[SevenNet-0 (machine-learned potential)] Ti3MoMn4 (#69): shear modulus (Hill average) = 59.68 GPa, Young's modulus (Hill average) = 162.0 GPa, Poisson's ratio (Hill average) = 0.357, longitudinal speed of sound in a polycrystal = 6.122 km/s, transverse speed of sound in a polycrystal = 2.884 km/s, elastic Debye temperature = 408.0 K
[HSE06] Tl2Se (#164): volume = 35 Å³ per atom
[LDA] ZnBe2S3 (#9): hole mass (harmonic mean over directions) = 0.451 m_e
[PET-OMat-S (machine-learned potential)] Mg3Hg2S4Se (I-4m2): shear modulus (Hill average) = 17.23 GPa, Young's modulus (Hill average) = 46.43 GPa, elastic constant C11 = 79.29 GPa, elastic constant C12 = 31.22 GPa, elastic constant C13 = 43.66 GPa, elastic constant C33 = 60.23 GPa
[r²SCAN] rhombohedral BaTiO3: volume = 13 Å³ per atom [observed: volume 12.84 Å³/atom (diffraction)]
[mBEEF] HgGeBi2 (#122): calculated band gap = 0.0 eV
[HSE06] SrVF6 (#166), lattice fixed to that of BaVF6: net magnetic moment = 0.1 μB per atom
[PET-OMat-S (machine-learned potential)] Sr3CuTiO6 (C2/c): volume = 14 Å³ per atom